Formula & Symmetry & System & Theory & Result & expt. \\
\hline
hexagonal Mn$_5$Si$_3$ & P6$_3$/mcm & - & vdW-DF-C09 & density of states within about 0.4 eV of the Fermi energy 1.185 states/eV per atom; largest atomic spin magnetic moment 0.009 μB & ordered moment 2.3 μB (for Mn, the largest of the sites' moments) \\
Cu$_3$O$_2$Se & P$\bar{6}$m2 & under 5 GPa pressure & revPBE & density of states within about 0.4 eV of the Fermi energy 0.506 states/eV per atom & - \\